Calculated properties

Au3Cu (Pm-3m, cubic) by PET-OMat-S (machine-learned potential) -> volume 16.5 A^3/atom [expt.: volume 15.76 Å³/atom (diffraction)]
TiTa3Si2 (Fmm2, orthorhombic) by HSEsol -> K_0 222 GPa
Zn3Sc2O6 (R3m) by DFT-PBEsol -> hole effective mass m_h* harmonically averaged over directions 1.017 m_0, G_Hill 51.54 GPa, Young's modulus (Voigt–Reuss–Hill average) 139.2 GPa, elastic constant C11 245.3 GPa, elastic constant C12 148.6 GPa
alpha-SrSiO3 (C2/c), +2.4% biaxial strain in the (001) plane by DFT (r2SCAN) -> lowest Γ-point phonon frequency excluding acoustic modes (imaginary reported as negative) 84.80 cm⁻¹, one-third of the trace of the high-frequency dielectric tensor 2.605, long-wavelength index of refraction (isotropic average) 1.614 [expt.: unstrained SrSiO3 (C2/c): refractive index 1.599 (at 589 nm, least principal value, immersion method)]
CdZn2S3 (I-4m2, tetragonal), +1.5% (001) biaxial strain by DFT (r2SCAN) -> volume 21.6 A^3/atom
TaIn3 (I4/mmm, tetragonal) by DFT (r2SCAN) -> mass density 10.55 g/cm3, mean nearest-neighbour distance 2.959 Å, a-axis lattice constant 4.185 Å, cell parameter along the c axis 9.443 Å, average of the 12 shortest interatomic distances from the Ta site 3.090 Å
Cu2GaBS4 (I-4, tetragonal) by DFT-PBEsol -> calculated direct band gap 1.793 eV
BaAuSi2P3 (P2_1/m, monoclinic) by MS0 -> heat of formation -0.52 eV atom⁻¹
MnFePt2Ni4 (C222, orthorhombic) by DFT-PBEsol -> E_mix (ref. FePtNi2 and MnPtNi2, both I-4m2) 1.582 meV atom⁻¹, Voigt-Reuss-Hill Poisson ratio ν_VRH 0.304, v_L (polycrystal) 5.131 km s⁻¹, polycrystalline transverse sound velocity 2.721 km s⁻¹, Debye temperature Θ_D from the average sound velocity 395.5 K
CsLiOsO4 (I-4, tetragonal) by DFT-PBEsol -> heat of formation -1.40 eV atom⁻¹
PbSi2Ge2 (Cm, monoclinic) by DFT-PBEsol -> average DOS within approximately ±0.2 eV of the Fermi level 0.099 states/eV per atom
TaWPd2 (P4mm, tetragonal) by hybrid DFT (HSE06) -> average DOS within approximately ±0.2 eV of the Fermi level 0.862 states/eV per atom, mean Fermi speed 3.052 10⁵ m/s
stannite Cu2ZnGeTe4, +1.5% axial strain in the [100] direction by SG4 -> volume 26.6 A^3/atom
LaCoPt2Al2 (Cccm, orthorhombic) by PET-OMat-S (machine-learned potential) -> Debye temperature Θ_D from the average sound velocity 336.1 K
Zr4PdAu (P4/mmm, tetragonal) by PET-OMat-S (machine-learned potential) -> K_0 114 GPa
K4Li4Te3Se (Pm, monoclinic) by DFT-PBEsol -> CBM effective mass 0.25 m_0